Within revPBE+D3(BJ), ordered Zn₀.₆Cd₀.₄S₀.₆Se₀.₄ [Cm, no. 8] (remark: doubtful: it includes the strain energy of another functional's geometry) is found to have an enthalpy of formation of -0.73 eV/atom. A sheet of BiSbSeTe2 [C2/m] (1 layer) was studied in PBE+D3 (remark: doubtful: it includes the strain energy of another functional's geometry), where its enthalpy of formation equals -0.18 eV/atom. lithium scandate [P4₁2₁2, no. 92] was studied in PBEsol, where its enthalpy of formation equals -2.92 eV/atom. Within PET-OMat-S (machine-learned potential), NiFePdCo [P31m, no. 157] is found to have an enthalpy of formation of 0.03 eV/atom. A 2D form of SnPtSSe₃ [C2/m, no. 12] (1 layer thick) was studied in rev-vdW-DF2, where its enthalpy of formation equals -0.31 eV/atom. Within LDA, AsVO₄ [Cmcm, no. 63] is found to have an enthalpy of formation of -1.78 eV/atom. ordered Al₀.₂₅In₀.₅Ga₀.₂₅As₀.₂₅P₀.₇₅ [Cm, no. 8] was studied in LDA, where its enthalpy of formation equals -0.34 eV/atom. Within LAK, Co2Cu2In3Al3 [Pm] (remark: doubtful: it includes the strain energy of another functional's geometry) is found to have an enthalpy of formation of -0.03 eV/atom. Ba₅Si₃ [P4/ncc, no. 130] was studied in revPBE (remark: doubtful: it includes the strain energy of another functional's geometry), where its enthalpy of formation equals -0.32 eV/atom. In experiments on it, the formation enthalpy is -339 kJ/mol (give or take 0.054, by Knudsen effusion). Within PBE+D3(BJ), a 2D form of HfZrTaSe₆ [Cm, no. 8] (1 layer thick) is found to have an enthalpy of formation of -1.02 eV/atom. Within PBE, Sc2InGaO6 [R3] (remark: doubtful: it includes the strain energy of another functional's geometry) is found to have an enthalpy of formation of -2.55 eV/atom. Within WC, ordered AgTa₀.₅Nb₀.₅O₃ [R3, no. 146] is found to have an enthalpy of formation of -2.11 eV/atom. Within MACE-MPA-0 (machine-learned potential), CoCu2 [Fm-3m] is found to have an enthalpy of formation of 0.68 eV/atom. Within LDA, CoI2 [P-3m1] (remark: doubtful: it includes the strain energy of another functional's geometry) is found to have an enthalpy of formation of -0.35 eV/atom. In the lab, it shows a formation enthalpy of -88.7 kJ/mol (298 K). Within r2SCAN, B3 aluminium phosphide is found to have an enthalpy of formation of -0.76 eV/atom. In the lab, it shows a formation enthalpy of -39.8 kcal/mol, or -0.863 eV/atom (298 K). Within MACE-MPA-0 (machine-learned potential), ordered Al₀.₅Ga₀.₅InO₃ [R3, no. 146] is found to have an enthalpy of formation of -2.11 eV/atom.